Calculated properties

PBEsol+SOC run on VPt7 (space group Fm-3m, cubic), 8 GPa (remark: doubtful) finished: net magnetization = 0.1 μ_B/atom
HSE06+D3 run on C16H12N8Se2 (space group P-1, triclinic) finished: calculated minimum vertical band gap = 2.872 eV
hybrid DFT (HSE06) run on Hg2Cd2S2TeSe (space group P4/mmm, tetragonal) finished: calculated band gap = 0.0 eV
GW (G0W0 from PBE) run on InAlP2 (space group P-4m2, tetragonal), +1% uniaxial deformation along [001] finished: calculated minimum vertical band gap = 2.465 eV [measured: In0.5Al0.5P (zincblende random alloy, F-43m): smallest direct gap = 2.6 eV (film, low-temperature optical absorption)]
DFT (PBEsol) run on double perovskite strontium copper tungstate finished: ΔH_f = -2.3 eV atom⁻¹
vdW-DF-cx run on Cs2MnFeC6N6 (space group Fm-3m, cubic) finished: maximum spin magnetic moment on a single atom = 4.413 μ_B
LAK run on Ru3Ni (space group Pmm2, orthorhombic), under biaxial strain of +1.5% in the (001) plane finished: DOS within ~0.2 eV of E_F = 1.051 states/eV per atom, mean carrier speed at the Fermi energy = 3.495 10⁵ m/s, total energy per atom referenced to zero strain = 9.029 meV atom⁻¹, average in-plane normal stress (+ tensile, − compressive) = 7.199 GPa
hybrid DFT (HSE06) run on ZrTiPt2Si2 (space group R3m, rhombohedral) finished: average volume per atom = 18 Å³/atom
PET-OMat-S (machine-learned potential) run on Ga7NAs6 (space group R3m, rhombohedral) finished: K_0 = 62 GPa
DFT (PBEsol) run on Ni3AgSb2Bi (space group Cm, monoclinic), uniaxial strain ∥ [001]: +1.5%, transverse dimensions constant finished: DOS within ~0.2 eV of E_F = 0.469 states/eV per atom, total energy per atom referenced to zero strain = 2.108 meV atom⁻¹, stress along the uniaxial loading direction (positive for tension) = 2.497 GPa
DFT (PBEsol) run on CoCu6Al7 (space group P2/m, monoclinic), under biaxial strain of +0.75% in the (001) plane finished: calculated band gap = 0.0 eV
DFT (PBEsol) run on Hf8Ni4As3P (space group Cm, monoclinic), under biaxial strain of -0.75% in the (001) plane finished: DOS within ~0.4 eV of E_F = 0.643 states/eV per atom, total energy per atom referenced to zero strain = 1.703 meV atom⁻¹, average in-plane normal stress (+ tensile, − compressive) = -2.294 GPa
WC run on L10 iron platinum (space group P4/mmm, tetragonal) finished: average volume per atom = 14 Å³/atom [measured: volume = 13.80 Å³/atom (diffraction)]
EAM (force field) run on FeCo3Pd (space group Imm2, orthorhombic) finished: lowest q = 0 optical phonon frequency ν_opt (minus sign if imaginary) = 85.07 cm^-1
hybrid DFT (HSE06) run on Zr4Ta2SiC4 (space group C2/m, monoclinic), 2 GPa finished: average volume per atom = 14 Å³/atom
optB86b-vdW run on Zr2C3 (space group Cmcm, orthorhombic) finished: DOS within ~0.2 eV of E_F = 0.178 states/eV per atom
DFT (r2SCAN) run on CaTi2In4 (space group I4/mmm, tetragonal) finished: a-axis lattice constant = 7.402 Å, cell length c = 5.654 Å, calculated density = 6.379 g/cc, mean nearest-neighbour distance = 2.959 Å
HSE06+D3 run on CS2 (space group Pa-3) finished: calculated band gap = 4.4 eV
revPBE0 run on Cu2ZnSiS4 (space group Pc), -1.5% uniaxial strain along [100], other dimensions held finished: calculated minimum vertical band gap = 3.955 eV [measured: unstrained Cu2ZnSiS4 (wurtz-stannite, Pmn21): smallest direct gap = 3.48 eV (single crystal, E parallel to c, extrapolated to 0 K, piezoreflectance)]
DFT (PBEsol) run on Cs2Ca2H2Cl3F (space group Cmme) finished: Hill-averaged shear modulus G_H = 17.49 GPa, polycrystalline Young's modulus (Hill) = 43.44 GPa, ω_max(Γ) of the simulation cell = 1084 cm^-1, energy relative to the Fmmm ordering = -0.668 meV atom⁻¹, ν_VRH = 0.241, longitudinal wave speed c_L in a polycrystal = 4.029 km s⁻¹
vdW-DF-C09 run on Cu4Zn5 (space group I4/mmm, tetragonal), under biaxial strain of +2% in the (001) plane finished: DOS within ~0.2 eV of E_F = 0.232 states/eV per atom
PET-OMat-S (machine-learned potential) run on CaCuBi (space group P6_3/mmc, hexagonal) finished: average volume per atom = 25 Å³/atom
PBEsol+D3(BJ) run on C8O4Te2 (space group Pca21) finished: average electron effective mass = 2.15 mₑ
PET-OMAD-S (machine-learned potential) run on AuZn3 (space group Pmm2) finished: average volume per atom = 15 Å³/atom [measured: AuZn3 (Pm-3n): volume = 15.43 Å³/atom (diffraction)]